First-principles data

CdLaAu2Zn2 (space group C2/m, No. 12), lattice fixed to that of MgLaAu2Zn2 | HISS | calculated energy gap: 0.00 eV
sodium thorium antimonide (Na<sub>2</sub>ThSb<sub>2</sub>) (space group P-3m1) | HSEsol | effective mass of electrons: 0.51 m₀
CuNi2VS4 (space group P-42m) | N12 (remark: doubtful: it includes the strain energy of another functional's geometry) | formation enthalpy: -0.56 eV atom⁻¹
Hf<sub>3</sub>Ti<sub>2</sub>Se<sub>9</sub>Te (space group P3m1), at 4.5 GPa | rev-vdW-DF2 | unit-cell edge length a: 3.593 Å | unit-cell edge length c: 29.25 Å | theoretical density: 7.460 g/cm³ | average nearest-neighbor distance: 2.610 Å | distance from titanium to the closest atom in its first coordination shell: 2.519 Å | longest Ti–X distance (X = first-shell neighbor): 2.757 Å
cadmium mercury zinc selenide (CdHg<sub>3</sub>Zn<sub>3</sub>Se<sub>7</sub>) (space group R3m) | r2SCAN meta-GGA | median photon energy hν for optical transitions: 4.124 eV
gold silver antimonide (Au<sub>5</sub>AgSb) (space group P4/mmm), -1.5% biaxial strain parallel to (100) | vdW-DF | volume: 21.3 Å^3/atom
monoclinic benzene (C<sub>6</sub>H<sub>6</sub>) (space group P2<sub>1</sub>/c), at 0.5 GPa | HSE06+D3 (remark: doubtful: two programs disagree under rVV10) | unit-cell edge length a: 5.533 Å | unit-cell edge length c: 7.703 Å | relative volume change: -4.821 %
intermetallic LaPt<sub>5</sub> (space group P6/mmm) | DFT (PBEsol) | volume: 18.3 Å^3/atom [measured: volume = 18.42 Å³/atom (diffraction)]
vanadium indium aluminum oxide (VIn<sub>2</sub>AlO<sub>6</sub>) (space group R3) | r2SCAN-L | maximum spin magnetic moment on a single atom: 1.815 μB
intermetallic ZrCoNi<sub>2</sub>Al<sub>4</sub> (space group P4/mmm) | MS-B86bl | formation enthalpy: -0.49 eV atom⁻¹
FeB-type zirconium monogermanide, at 8 GPa | r2SCAN meta-GGA | longest Ge–X distance (X = first-shell neighbor): 2.988 Å | relative volume change: -5.242 %
strontium zirconium titanium oxide (Sr<sub>3</sub>ZrTi<sub>2</sub>O<sub>9</sub>) (space group P-3m1), constrained to the Ba<sub>3</sub>ZrTi<sub>2</sub>O<sub>9</sub> lattice | DFT (PBEsol) | softest optical mode frequency at q = 0 (negative if unstable): -109.6 cm-1 | ε<sub>∞</sub> (isotropic average): 5.718 | orientationally averaged refractive index in the long-wavelength limit: 2.391 | birefringence n<sub>∥</sub> − n<sub>⊥</sub> relative to the optic axis: -0.008
magnesium mercury zinc telluride (MgHgZn<sub>2</sub>Te<sub>4</sub>) (space group Amm2) | HSE06 hybrid DFT | formation enthalpy: -0.62 eV atom⁻¹
CsHgGaF6 (space group P312), +4.5% shear strain between [11-20] and [1-100] | HSE06 hybrid DFT | calculated direct gap E<sub>g</sub>,dir: 5.163 eV | strain energy: 1.271 meV per atom | shear component of the stress tensor: 0.428 GPa
intermetallic TiWNiAl<sub>5</sub> (space group P2) | MS-PBEl (remark: doubtful: it includes the strain energy of another functional's geometry) | formation enthalpy: -0.26 eV atom⁻¹
In<sub>3</sub>Al<sub>4</sub>P<sub>4</sub>As<sub>3</sub> (space group R3m), at 6 GPa | GFN1-xTB (tight binding) | volume: 21.9 Å^3/atom